{"formula": "trigonal AlGaInN3", "sg": "P3m1", "xc": "DFT (PBEsol)", "bulk modulus [GPa]": 169}
{"formula": "tetragonal RuCeSi", "sg": "P4/nmm", "xc": "DFT (PBEsol)", "density of states within about 0.2 eV of the Fermi level [states/eV per atom]": 1.655, "spin polarisation near the Fermi level [%]": 41.53, "largest spin moment on one atom [μB]": 0.317}
{"formula": "monoclinic Ir3PtGeSi3", "sg": "Pm", "case": "uniaxially strained by +2.4% along [010]", "xc": "DFT (PBEsol)", "longest distance from Si to its first shell of neighbours [Å]": 2.869, "mean transverse strain [%]": -0.798}
{"formula": "In2NP", "sg": "R3m", "xc": "DFT-LDA", "volume [Å³/atom]": 19.8}
{"formula": "trigonal Mo3ZrN4", "sg": "P-3m1", "case": "external pressure of 6 GPa", "xc": "DFT (PBEsol)", "volume [Å³/atom]": 10.1}
{"formula": "monoclinic TiSnI8", "sg": "P2", "xc": "DFT-LDA", "remark": "doubtful", "mean electron mass [m_e]": 0.93}
{"formula": "tetragonal CoRuAs", "sg": "P4/nmm", "xc": "DFT-LDA", "energy of formation [eV/atom]": -0.14}
{"formula": "rutile vanadium(IV) oxide", "sg": "P42/mnm", "case": "uniaxially strained by -2.4% along [001]", "experiment": "unstrained VO2 (P42/mnm): volume 9.77 Å³/atom (diffraction)", "xc": "DFT (PBE)", "volume [Å³/atom]": 9.9}
{"formula": "post-perovskite calcium ruthenium trioxide", "xc": "DFT (PBEsol)", "lowest optical phonon at the zone centre (negative if imaginary) [cm⁻¹]": 90.41}
{"formula": "rhombohedral HgMnSSe", "sg": "R3m", "xc": "PW91", "remark": "not the ground state", "calculated band gap [eV]": 0.00}
{"formula": "InGaAl2O6", "sg": "R3", "case": "-3% uniaxial strain along [11-20]", "xc": "DFT (PBEsol)", "calculated smallest direct gap [eV]": 3.088}
{"formula": "trigonal Mg4GeSiO8", "sg": "P3m1", "case": "(0001) biaxial strain, ε = +1.5%", "xc": "DFT (PBE)", "strain normal to the (0001) plane [%]": -0.534}
{"formula": "MoVS2Se2", "sg": "P3m1", "xc": "PBE+D3(BJ)", "volume [Å³/atom]": 18.1}
{"formula": "CuPt-ordered InP0.5As0.5", "xc": "GFN1-xTB (tight binding)", "volume [Å³/atom]": 27.2}
{"formula": "CoNiSn2", "sg": "Pnnm", "xc": "PET-OMat-S (machine-learned potential)", "lowest optical phonon at the zone centre (negative if imaginary) [cm⁻¹]": 61.42}
{"formula": "V3WNi2C", "sg": "Fd-3m", "xc": "DFT (PBE)", "lattice constant a [Å]": 11.06}
{"formula": "tetragonal Zn4NiBe8", "sg": "I4/mmm", "xc": "DFT (PBE)", "volume [Å³/atom]": 10.5}
{"formula": "tetragonal ordered Hf0.75Zr0.25O2", "sg": "P-42m", "xc": "PBE0", "calculated band gap [eV]": 6.89}
{"formula": "monoclinic NbTaLi2O6", "sg": "C2", "xc": "PBE0@PBE", "calculated smallest direct gap [eV]": 6.527}
{"formula": "orthorhombic ordered Zr0.5Ti0.5Ge", "sg": "Cmmm", "xc": "DFT (PBEsol)", "density of states within about 0.2 eV of the Fermi level [states/eV per atom]": 0.494, "mean Fermi velocity [10⁵ m/s]": 3.374}
{"formula": "GeSi7", "sg": "R3m", "case": "+2% biaxial strain in the (0001) plane, other dimensions held", "xc": "GFN1-xTB (tight binding)", "hole mass (harmonic mean over directions) [m_e]": 0.301, "energy relative to the unstrained cell [meV/atom]": 10.45, "mean in-plane stress, positive in tension [GPa]": 3.499}
{"formula": "TaVN2", "sg": "P4/mmm", "case": "at 10 GPa", "xc": "DFT-LDA", "calculated band gap [eV]": 0.00}
{"formula": "SrCaHf2O6", "sg": "P4/mmm", "xc": "PW91", "mean electron mass [m_e]": 0.47}
{"formula": "orthorhombic CuNi3", "sg": "Pmmm", "xc": "DFT (PBE)", "net moment [μB/atom]": 0.41}
{"formula": "trigonal Bi3Cu2Au", "sg": "P-3m1", "case": "constrained to the AuCu2Sn3 lattice", "xc": "DFT (PBE)", "calculated band gap [eV]": 0.00}
{"formula": "TaRuCoAl", "sg": "P4mm", "xc": "DFT (r2SCAN)", "volume [Å³/atom]": 13.8}
{"formula": "NbMoCSi", "sg": "R3m", "xc": "DFT (r2SCAN)", "energy of formation [eV/atom]": -0.24}
{"formula": "tetragonal BaFCl", "sg": "P4/nmm", "case": "(100) biaxial strain, ε = -1.5%", "experiment": "unstrained BaFCl (P4/nmm): volume 23.25 Å³/atom (diffraction)", "xc": "AM05", "volume [Å³/atom]": 23.0}
{"formula": "Ru3Co", "sg": "Imm2", "xc": "MACE-MPA-0 (machine-learned potential)", "energy of formation [eV/atom]": 0.10}
{"formula": "cubic perovskite lead zirconium oxide", "case": "initialized in Pm-3m symmetry", "xc": "HSE06@PBE", "calculated band gap [eV]": 3.50}
{"formula": "Si3P4", "sg": "P63", "xc": "PET-OMat-S (machine-learned potential)", "shear modulus (Hill average) [GPa]": 35.81, "Young's modulus (Hill average) [GPa]": 92.58, "energy relative to the I-43d structure [meV/atom]": 40.84, "Poisson's ratio (Hill average)": 0.293, "longitudinal speed of sound in a polycrystal [km/s]": 7.323, "transverse speed of sound in a polycrystal [km/s]": 3.965}
{"formula": "cubic dilithium oxide", "sg": "Pn-3m", "experiment": "Li2O (Fm-3m): band gap 8.0 eV", "xc": "PBE+SOC", "calculated band gap [eV]": 2.62}